DFT results

When W3Te in #223 is calculated with r²SCAN-L, the electronic DOS in a window of about ±0.2 eV centered on the Fermi energy is 0.644 states/eV per atom.
When NaK3Cs2H4Cl2 in #5 is calculated with PBEsol, the conduction-band effective mass is 0.57 mₑ.
We ran PET-OMat-S (machine-learned potential) on SrPd2Al in Pmmn and found that its average volume per atom is 22.7 Å3/atom.
We ran HSE06 on SrBaAsBr in #160 (remark: doubtful) and found that its hole effective mass mh* harmonically averaged over directions is 1.457 mₑ.
We ran optB88-vdW on NiAs-type SnIr ((11-20) biaxial strain, ε = +0.5%) (remark: without LO-TO splitting) and found that its highest-frequency Γ mode without LO–TO splitting is 164 1/cm.
We ran PET-OMat-S (machine-learned potential) on Mg4HfSiO8 in F-43m and found that its longitudinal sound velocity vl (polycrystalline) is 7.062 km s⁻¹, its transverse wave speed cT in a polycrystalline solid is 3.723 km s⁻¹ and its Debye temperature (elastic) is 561.0 K.
When L12 Pt3Cr in #221 is calculated with PBEsol, the average volume per atom is 14.4 Å3/atom. When it is measured, the volume is 14.52 Å³/atom (diffraction).
We ran r²SCAN on Si in Ia-3 (at 3 GPa) and found that its min. optical phonon freq. at Γ (imag. as negative) is 172.1 1/cm.
We ran r²SCAN on MnSr2SeO6 in #87 (remark: not the ground state) and found that its net spin moment is 0.30 μB per atom.
When Ba5Sb2OTe in #123 is calculated with MACE-MPA-0 (machine-learned potential) (remark: without LO-TO splitting), the highest-frequency Γ mode without LO–TO splitting is 187 1/cm.
We ran HSE06 on Hg2KBSe2S2 in #31 (remark: doubtful) and found that its theoretical lowest direct band-gap energy E_dir is 1.007 eV.
When AlTlPAs in #160 is calculated with r²SCAN+D3(BJ)-ATM, the average volume per atom is 24.8 Å3/atom.